Simulation summary

formula; space group; theory; remark; formation enthalpy [eV atom⁻¹]; measured
Ga₄TeSe₂S; Cm, #8; r2SCAN+D3(BJ); -; -0.62; -
ZnSiBi₂; I4̄2d, #122; DFT-HSE06; -; 0.18; -
Ag2CdGeTe4; I-42m; r2SCAN+SOC; -; -0.20; -
AgIn2SbTe2; I-4m2; PET-OMAD-S (machine-learned potential); -; -0.16; -
CaMgSi (calcium magnesium silicide); F4̄3m, #216; DFT-PBEsol; -; -0.37; -
SnV₂TiS₈; P2/m, #10; r2SCAN+D3(BJ); -; -1.02; -
PtLaSb; I4₁md, #109; DFT-HSE06; doubtful: it includes the strain energy of another functional's geometry; -1.38; -
InRhNbLi; F4̄3m, #216; PET-OMat-S (machine-learned potential); -; -0.36; -
KRb₂CsH₄; P4/mmm, #123; DFT-PBEsol; -; -0.18; -
Hf₂WS₅Te; P3m1, #156; HSE06+D3(BJ); -; -1.18; -
MgAl₂O₄ (magnesium aluminum oxide); Cmcm, #63; DFT-r2SCAN; -; -3.16; MgAl2O4 (spinel, Fd-3m): formation enthalpy = -2288 kJ/mol (298 K)
ZrYB₄; P6/mmm, #191; DFT-HSE06; doubtful: it includes the strain energy of another functional's geometry; -0.88; -
CdRbSbCl₆; P312, #149; DFT-r2SCAN; -; -1.42; -
Ir₂TiHf; Imma, #74; PET-OMat-S (machine-learned potential); -; -0.88; -
Al₆PdLu₂; P3̄m1, #164; optB88-vdW; doubtful: it includes the strain energy of another functional's geometry; -0.53; -
BaTiS₃ (barium titanium sulfide); R3̄c, #167; DFT-PBEsol; -; -1.73; -
PbKCsF₆; P3m1, #156; vdW-DF3-opt2; -; -2.51; -
Ag₂Au₇Cu; C2, #5; DFT-PBEsol; -; -0.03; -
Al₃In₄As₂P₅; R3m, #160; vdW-DF; doubtful: it includes the strain energy of another functional's geometry; -0.39; -
SnAl₂ZnO₆; P3̄m1, #164; MACE-MPA-0+D3(BJ) (machine-learned potential); -; -2.33; -
Sn₂Li₂RbCsS₄; Cm, #8; DFT-PBEsol; -; -0.99; -
K₂FBr; R3̄m, #166; MS2; doubtful: it includes the strain energy of another functional's geometry; -2.22; -
HfNi; P2₁/m, #11; BEEF-vdW; -; -0.50; HfNi (Cmcm): formation enthalpy = -96.7 kJ/mol (by direct synthesis calorimetry)
SnCu₄SiS₆; Cm, #8; DFT-HSE06; -; -0.50; -
PtMoHf₂; P4/mmm, #123; rev-vdW-DF2; -; -0.66; -
Al₂CuNiRu₂Ti₂; P4̄m2, #115; DFT-HSE06; -; -0.68; -
SiBiSe₃; R3̄, #148; r2SCAN+rVV10; doubtful: it includes the strain energy of another functional's geometry; -0.47; -
GaZn₂Rh₄Hf; P4/mmm, #123; DFT (LDA); -; -0.76; -
NaInRuH6; P312; MACE-MPA-0 (machine-learned potential); -; -0.14; -
ZnHgSeTe; P3m1; r2SCAN+D3(BJ); doubtful: it includes the strain energy of another functional's geometry; -0.40; -
NaTlCaS2; C2/m; DFT-r2SCAN; -; -1.38; -
SnHgCl₆; R3̄, #148; DFT-r2SCAN; -; -0.95; -